First-principles data

[rVV10] ZnPbNP (P3m1) (remark: doubtful: it includes the strain energy of another functional's geometry): ΔEf = 0.34 eV per atom
[DFT (PBEsol)] RuRhAl2, (110) film, about 10 Å thick, with Ge for the outermost Al: calculated electronic band gap = 0.00 eV
[vdW-DF-cx] ordered Sn0.5Ge0.5Bi2Te4 (C2/m), 2D form, 2L: calculated electronic band gap = 0.62 eV
[BLYP] Li2PdAl (F-43m), Ge substituting for Al, 1 in 8 (remark: doubtful): average DOS within approximately ±0.4 eV of the Fermi level = 0.363 states/eV per atom
[r2SCAN+D3(BJ)] ordered Hf0.5Ti0.5SeTe (Pm), substitutional Cl on the Te site (next to 1 Hf and 2 Ti), 1 in every 8 substituted: energy of substitution = -1.39 eV
[DFT (PBE)] potassium aluminium tetrafluoride (I-4m2), (100) surface plane, slab thickness = 18.3 Å: surface energy γ = 0.16 J m-2
[optB86b-vdW] LiCuGa2S4 (I-42m), neutral Cu-on-Li antisite, 32-atom cell, chemical potentials of the pure elements (remark: doubtful: it includes the strain energy of another functional's geometry): defect formation enthalpy ΔHf = 1.82 eV
[DFT (PBEsol)] In4NPAs2 (P1): lattice constant a = 4.063 Å, cell parameter along the b axis = 7.043 Å, lattice constant c = 7.759 Å, density = 5.708 g/cc, avg. NN distance rNN = 2.381 Å, avg. distance from P to its 4 NNs = 2.536 Å
[LAK] A15 triniobium aluminide (Pm-3n), substitutional Sn on the Al site, 1 in every 8 substituted: average DOS within approximately ±0.4 eV of the Fermi level = 1.145 states/eV per atom
[BLYP+D3] ordered Ga2.5Al0.5N2As (P3m1), substitutional C on the N site (site 2 of 4), 1 in every 12 substituted (remark: doubtful: it includes the strain energy of another functional's geometry): energy of substitution = 0.92 eV
[DFT (PBEsol)] molybdenum(IV) oxide, (100)-oriented film, approx. thickness 9 Å, Se instead of the outermost O (remark: doubtful): magnetic moment per atom = 0.32 μ_B/atom
[DFT (PBEsol)] delafossite CuInO2 (R-3m): atomic volume = 13.7 Å³/atom; vs expt.: volume = 13.60 Å³/atom (diffraction)
[DFT (PBEsol)] rutile magnesium difluoride, (001) surface plane, slab thickness = 13.7 Å: ionization potential = 7.82 eV
[DFT-LDA] MnTiI6 (R3), 2D form, 2L: largest local spin magnetic moment μ_spin = 4.064 μ_B
[DFT (r2SCAN)] orthorhombic barium dichloride, (001) surface plane, slab thickness = 18.7 Å: electron affinity χ = 1.20 eV
[PET-MAD-S 1.6 (machine-learned potential)] In2AlAs3 (I-4m2): atomic volume = 26.4 Å³/atom
[DFT (PBE)] ScZnInO4 (R3m), (11-20) surface plane, slab thickness = 3.4 Å: avg. NN distance rNN = 1.978 Å, film thickness (nucleus to nucleus) = 2.538 Å, closest atom–atom distance = 1.919 Å
[SCAN] beta-TaNO, (001) surface plane, slab thickness = 10.1 Å: ionization potential = 7.17 eV
[DFT (PBE)] ordered Ga0.4Al0.6Sb (R3m), (11-20) surface plane, slab thickness = 8.8 Å: avg. NN distance rNN = 2.683 Å, film thickness (nucleus to nucleus) = 7.227 Å, closest atom–atom distance = 2.669 Å
[r2SCAN+D3(BJ)] TaSnS2Se2 (Pm), substitutional P on the Se site (next to 2 Sn and 1 Ta), 1 in every 8 substituted: energy of substitution = 1.38 eV
[DFT-LDA] titanium (P6/mmm): average DOS within approximately ±0.4 eV of the Fermi level = 1.096 states/eV per atom
[HSE06@PBE] ordered Si0.5Ge0.5O2 (Cmmm), (100) surface plane, slab thickness = 12.3 Å: ionization potential = 9.45 eV
[HSE03] ordered PbSe0.5Te0.5 (R-3m): calculated direct band gap = 0.665 eV; vs expt.: PbSe0.5Te0.5 (alloy, Fm-3m): band gap = 0.3 eV (300 K, optical gap)
[DFT (PBEsol)] YSc2InN4 (R3m), Mg substituting for Sc (site 1 of 2), under -2.4% of biaxial strain in the (0001) plane, 12.5% Mg: calculated widest DOS gap near the Fermi level EF = 0.630 eV, calculated occupied-unoccupied gap = 0.000 eV